DFT results

DFT-PBE run on ordered Mg0.25Zn0.75O (No. 156), nitrogen dopant on an oxygen site (N_O) (site 1 of 4), substitution level 1/16 finished: lattice constant a = 3.284 Å, unit cell dimension c = 10.54 Å, mean distance between the dopant and its 4 nearest neighbours = 1.985 Å, change in average atomic volume = 0.114 %
DFT-PBE run on Al2NP (No. 160) finished: lattice constant a = 3.486 Å, unit cell dimension c = 17.50 Å
DFT (LDA) run on Ga2Al2N3P (Pmm2) finished: lattice constant a = 3.303 Å, length of lattice vector b = 3.307 Å, unit cell dimension c = 9.183 Å
DFT-r2SCAN run on AlGa2As2Sb (No. 156), selenium dopant on an arsenic site (Se_As) (next to 3 Al and 1 Ga), substitution level 1/8 finished: lattice constant a = 4.151 Å, unit cell dimension c = 10.11 Å, mean distance between the dopant and its 4 nearest neighbours = 2.598 Å, change in average atomic volume = 1.576 %
rev-vdW-DF2 run on PtSiCSn (R3m), As substituting for Sn (3-fold site), 12.5% As finished: lattice constant a = 3.263 Å, unit cell dimension c = 41.80 Å, mean distance between the dopant and its 3 nearest neighbours = 1.963 Å, change in average atomic volume = -2.048 %
DFT-PBE run on Cu3Ni2 (No. 12) finished: lattice constant a = 7.961 Å, length of lattice vector b = 3.595 Å, unit cell dimension c = 5.639 Å, mass density = 8.891 g/cm³, mean nearest-neighbour (NN) spacing = 2.518 Å, angle between the a and c axes of the conventional cell = 134.5 deg
DFT-r2SCAN run on BaSnP2O8 (C2/m) finished: lattice constant a = 8.216 Å, length of lattice vector b = 5.261 Å, unit cell dimension c = 7.913 Å [measured: a = 8.214, b = 5.246, c = 7.894 Å (single crystal, single-crystal X-ray diffraction, on the paper's own axes)]
DFT-PBEsol run on Mg2CdZnO4 (P3m1) finished: lattice constant a = 3.323 Å, unit cell dimension c = 10.75 Å, mass density = 4.690 g/cm³, mean nearest-neighbour (NN) spacing = 1.992 Å, minimum nearest-neighbour distance = 1.956 Å
PBE+D3(BJ) run on BiSbTe3 (No. 8) finished: lattice constant a = 15.37 Å, length of lattice vector b = 4.280 Å, unit cell dimension c = 9.678 Å, angle between the a and c axes of the conventional cell = 94.14 deg
DFT-r2SCAN run on ThSc3As4 (Pm-3m) finished: lattice constant a = 5.680 Å
PBE+D3(BJ) run on MoSSe (No. 2), indium dopant on a molybdenum site (In_Mo) (site 1 of 2), substitution level 1/8 finished: lattice constant a = 3.262 Å, length of lattice vector b = 5.672 Å, unit cell dimension c = 12.82 Å, mean distance between the dopant and its 6 nearest neighbours = 2.618 Å, change in average atomic volume = 3.368 %
DFT-PBEsol run on Ti2WHfO8 (No. 25), indium dopant on a titanium site (In_Ti) (site 1 of 2), substitution level 1/4 finished: lattice constant a = 3.938 Å, length of lattice vector b = 6.346 Å, unit cell dimension c = 8.680 Å, mean distance between the dopant and its 5 nearest neighbours = 2.117 Å, change in average atomic volume = 4.638 %
DFT-PBEsol run on TeSe5 (No. 1), antimony dopant on a selenium site (Sb_Se) (site 1 of 5), 4% Sb doping finished: lattice constant a = 4.106 Å, length of lattice vector b = 6.565 Å, unit cell dimension c = 6.644 Å, mean distance between the dopant and its 2 nearest neighbours = 2.696 Å, change in average atomic volume = -0.126 %
DFT-PBE run on MoGeSi (No. 107) finished: lattice constant a = 3.277 Å, unit cell dimension c = 8.085 Å
DFT-PBEsol run on CoCdAs (P4/nmm) finished: lattice constant a = 4.025 Å, unit cell dimension c = 5.963 Å, mass density = 8.465 g/cm³, mean nearest-neighbour (NN) spacing = 2.504 Å, minimum nearest-neighbour distance = 2.398 Å
DFT-r2SCAN run on RuRe2B2 (No. 127), tungsten dopant on a rhenium site (W_Re), 12.5% W doping finished: lattice constant a = 5.476 Å, unit cell dimension c = 3.622 Å, mean distance between the dopant and its 15 nearest neighbours = 2.649 Å, change in average atomic volume = 0.443 %
DFT-PBE run on IrCo3Si4 (No. 146) finished: lattice constant a = 6.414 Å, unit cell dimension c = 7.876 Å
DFT-PBEsol run on pyrochlore La2Ti2O7 (Fd-3m) finished: lattice constant a = 10.37 Å
DFT-r2SCAN run on ordered MgS0.5Se0.5 (No. 160), bromine dopant on a selenium site (Br_Se) (site 1 of 2), substitution level 1/8 finished: lattice constant a = 4.119 Å, unit cell dimension c = 40.44 Å, mean distance between the dopant and its 4 nearest neighbours = 2.747 Å, change in average atomic volume = 1.309 %
DFT-PBEsol run on C15 Zn2Hf, manganese dopant on a hafnium site (Mn_Hf), substitution level 1/8 finished: lattice constant a = 7.167 Å, mean distance between the dopant and its 16 nearest neighbours = 2.952 Å, change in average atomic volume = -2.827 %
PBE+D3(BJ) run on 1T-PtSe2, antimony dopant on a selenium site (Sb_Se), substitution level 1/18 finished: lattice constant a = 3.785 Å, unit cell dimension c = 4.852 Å, mean distance between the dopant and its 3 nearest neighbours = 2.647 Å, change in average atomic volume = 1.267 %
DFT-r2SCAN run on YSi2TaO8 (I-4) finished: lattice constant a = 4.738 Å, unit cell dimension c = 10.64 Å
DFT-PBE run on AgPdMg2 (No. 65), gold dopant on a silver site (Au_Ag), +1.2% biaxial strain in the (110) plane, 1/8 doping finished: lattice constant a = 4.532 Å, length of lattice vector b = 4.627 Å, unit cell dimension c = 6.722 Å, mean distance between the dopant and its 14 nearest neighbours = 3.065 Å, change in average atomic volume = -0.152 %
DFT-PBEsol run on Fe2KAs2 (No. 139) finished: lattice constant a = 3.679 Å, unit cell dimension c = 13.88 Å, mass density = 5.315 g/cm³, mean nearest-neighbour (NN) spacing = 2.511 Å, minimum nearest-neighbour distance = 2.306 Å [measured: a = 3.841, c = 13.837 Å (ThCr2Si2-type tetragonal (122-type), powder)]
DFT-PBE run on ordered In0.25Ga0.25Al0.5N (No. 6), germanium dopant on an aluminum site (Ge_Al) (site 2 of 2), substitution level 1/8 finished: lattice constant a = 5.346 Å, length of lattice vector b = 3.256 Å, unit cell dimension c = 5.682 Å, mean distance between the dopant and its 4 nearest neighbours = 1.950 Å, change in average atomic volume = 1.460 %
DFT-PBE run on Cd3F2Br4 (I4/mmm) finished: lattice constant a = 8.111 Å, unit cell dimension c = 8.638 Å, mass density = 4.061 g/cm³, mean nearest-neighbour (NN) spacing = 2.454 Å, minimum nearest-neighbour distance = 2.159 Å
PBE+D3(BJ) run on AlBNP (No. 187), titanium dopant on an aluminum site (Ti_Al), +1.5% biaxial strain in the (0001) plane (indexed on the ordered cell), 12.5% Ti doping finished: lattice constant a = 3.208 Å, unit cell dimension c = 6.243 Å, mean distance between the dopant and its 3 nearest neighbours = 1.900 Å, change in average atomic volume = -3.156 %
DFT-r2SCAN run on Al2Ga2GeO8 (No. 12), chlorine dopant on an oxygen site (Cl_O) (next to 1 Ga and 2 Ge), substitution level 1/16 finished: lattice constant a = 11.94 Å, length of lattice vector b = 2.997 Å, unit cell dimension c = 9.559 Å, mean distance between the dopant and its 3 nearest neighbours = 2.501 Å, change in average atomic volume = 4.437 %
PBE+D3(BJ) run on NbWS4 (Cm) finished: lattice constant a = 11.92 Å, length of lattice vector b = 3.230 Å, unit cell dimension c = 5.611 Å, mass density = 6.308 g/cm³, mean nearest-neighbour (NN) spacing = 2.417 Å, angle between the a and c axes of the conventional cell = 99.19 deg
DFT-PBEsol run on HfSnSi2O8 (I-4m2), Al substituting for Si (site 2 of 2), 1 in 6 finished: lattice constant a = 6.537 Å, unit cell dimension c = 6.084 Å, mean distance between the dopant and its 4 nearest neighbours = 1.745 Å, change in average atomic volume = 1.019 %
DFT-PBEsol run on ordered Ta0.375Nb0.625N (No. 156), oxygen dopant on a nitrogen site (O_N) (site 1 of 8), 4.17% O doping finished: lattice constant a = 2.930 Å, unit cell dimension c = 22.93 Å, mean distance between the dopant and its 6 nearest neighbours = 2.238 Å, change in average atomic volume = 0.070 %
DFT-PBEsol run on Pb2Mo (No. 180) finished: lattice constant a = 5.445 Å, unit cell dimension c = 7.546 Å, mass density = 13.12 g/cm³, mean nearest-neighbour (NN) spacing = 2.953 Å, minimum nearest-neighbour distance = 2.953 Å